Calculated properties

Crystal; Symmetry; Case; Functional; Remark; Result; measured
WMoSe3S; P3m1, #156; Bi atom occupying a S lattice site (BiS), 25% Bi; rSCAN; -; "calculated max. energy gap near E_F 0.865 eV; calculated energy gap between occupied and unoccupied states 0.000 eV"; -
alumotantite (aluminum tantalate); -; Nb atom occupying a Ta lattice site (NbTa), 1 in 8; HSEsol; -; "calculated max. energy gap near E_F 4.681 eV; calculated energy gap between occupied and unoccupied states 4.681 eV"; -
Sr4Se3S; Pm-3m, #221; -; r²SCAN+rVV10; -; "calculated max. energy gap near E_F 2.659 eV; calculated energy gap between occupied and unoccupied states 2.659 eV"; -
HfZrGe2O8; I-4, #82; neutral O vacancy defect (VO) (site 1 of 2), 24-atom cell; PBE0@PBE; -; "calculated max. energy gap near E_F 4.664 eV; calculated energy gap between occupied and unoccupied states 4.664 eV"; -
H2CoO2; C2/m, #12; -; HSE06 hybrid DFT; -; "calculated max. energy gap near E_F 3.794 eV; calculated energy gap between occupied and unoccupied states 3.794 eV; maximum local spin moment 2.651 μB"; -
HfZr4O10; I4/mmm, #139; -; DFT (PBEsol); -; "calculated max. energy gap near E_F 3.341 eV; calculated energy gap between occupied and unoccupied states 3.341 eV"; -
SnC; R3m; -; HSE06 hybrid DFT; -; "calculated max. energy gap near E_F 1.492 eV; calculated energy gap between occupied and unoccupied states 1.492 eV"; -
cubic perovskite barium zirconate; -; -; DFT (PBE); -; "calculated max. energy gap near E_F 3.169 eV; calculated energy gap between occupied and unoccupied states 3.169 eV"; optical gap 4.76 eV (assuming an indirect gap, at an unstated temperature, from a Tauc plot of transmission, on a single crystal)
strontium dialuminate; C2/c, #15; neutral Sr self-interstitial (Sr_i), 24-atom cell; DFT (PBE); -; "calculated max. energy gap near E_F 2.608 eV; calculated energy gap between occupied and unoccupied states 2.608 eV"; SrAl4O7 (C2/c): optical gap 5.11 eV (powder, doped with 15% Dy3+, combustion synthesis, UV absorption)
La3YO6; Pm, #6; F atom occupying an O lattice site (FO) (site 6 of 6), 8.33% F; PBE0; doubtful: the moment doesn't fit the electron count, so bands are partly filled on this k-mesh; "calculated max. energy gap near E_F 4.425 eV; calculated energy gap between occupied and unoccupied states 0.000 eV; total magnetic moment per cell 0.500 μB; maximum local spin moment 0.044 μB"; -
YAl2N3; P-3m1, #164; neutral Y antisite on the Al site (YAl), 24-atom cell; DFT (PBE); -; "calculated max. energy gap near E_F 0.582 eV; calculated energy gap between occupied and unoccupied states 0.582 eV"; -
Mo3S4Se2; -; Te atom occupying a S lattice site (TeS) (site 4 of 4) in a sheet, 1 in 12; HSE06@PBE; -; "calculated max. energy gap near E_F 2.414 eV; calculated energy gap between occupied and unoccupied states 2.414 eV"; -
6H-zinc sulfide; -; neutral Zn self-interstitial (Zn_i), 36-atom cell; PBE+D3; -; "calculated max. energy gap near E_F 1.294 eV; calculated energy gap between occupied and unoccupied states 0.742 eV"; undoped ZnS (6H, P63mc): band gap 3.84 eV
InGa3As2P2; Pm, #6; neutral Ga antisite on the In site (GaIn) (next to 4 As), 32-atom cell; DFT (PBEsol); -; "calculated max. energy gap near E_F 0.516 eV; calculated energy gap between occupied and unoccupied states 0.516 eV"; -
InGaS2; P-6m2, #187; neutral In antisite on the Ga site (InGa), 32-atom cell; HSE06@PBE; -; "calculated max. energy gap near E_F 1.826 eV; calculated energy gap between occupied and unoccupied states 1.826 eV"; -
Pb2F2ClBr; P4mm, #99; -; HSE06@PBE; -; "calculated max. energy gap near E_F 3.952 eV; calculated energy gap between occupied and unoccupied states 3.952 eV"; -
TiPN3; Amm2, #38; Fe atom occupying a Ti lattice site (FeTi), 1 in 6; HSE06 hybrid DFT; -; "calculated max. energy gap near E_F 1.393 eV; calculated energy gap between occupied and unoccupied states 1.393 eV; total magnetic moment per cell 4 μB; maximum local spin moment 3.319 μB"; -
antimony selenide; -; 2D sheet; WC; -; "calculated max. energy gap near E_F 0.820 eV; calculated energy gap between occupied and unoccupied states 0.820 eV"; -
GeSi9; Cm, #8; neutral Ge antisite on the Si site (GeSi) (site 1 of 9), 30-atom cell; TASK; doubtful: the k-points may have missed a band edge, or a crossing of bands; "calculated max. energy gap near E_F 1.129 eV; calculated energy gap between occupied and unoccupied states 1.129 eV"; -
Ge5Si9; R3m, #160; As atom occupying a Ge lattice site (AsGe) (site 4 of 5), 1 in 15; r2SCAN meta-GGA; doubtful; calculated max. energy gap near E_F 0.800 eV; -
lithium tin trichloride; R3c, #161; -; HSE06@PBE; -; "calculated max. energy gap near E_F 4.398 eV; calculated energy gap between occupied and unoccupied states 4.398 eV"; -
SnSi3O8; P2/m, #10; -; optB88-vdW; -; "calculated max. energy gap near E_F 2.817 eV; calculated energy gap between occupied and unoccupied states 2.817 eV"; -
Cd2SSe; P3m1, #156; neutral Se vacancy defect (VSe) (site 2 of 2), 32-atom cell; DFT (PBEsol); -; "calculated max. energy gap near E_F 1.019 eV; calculated energy gap between occupied and unoccupied states 1.019 eV"; -
MgHgSeTe; P3m1; neutral Se vacancy, 36-atom cell; r²SCANh; -; "calculated max. energy gap near E_F 1.409 eV; calculated energy gap between occupied and unoccupied states 1.409 eV"; -